DFT results

MoC2 [P6222, #180] was studied in PET-MAD-S 1.6 (machine-learned potential), where its volume equals 9 Å^3/atom.
Within DFT (r2SCAN), Ti2CrN3 [P-3m1, #164] is found to have a volume of 9 Å^3/atom.
ordered Ga0.125Al0.875P [R3m, #160] was studied in PET-MAD-S 1.6 (machine-learned potential), where its volume equals 20 Å^3/atom.
Within DFT (PBEsol), α-TiO is found to have a volume of 10 Å^3/atom. In the lab, TiO (C2/m) shows a volume of 10.80 Å³/atom (diffraction).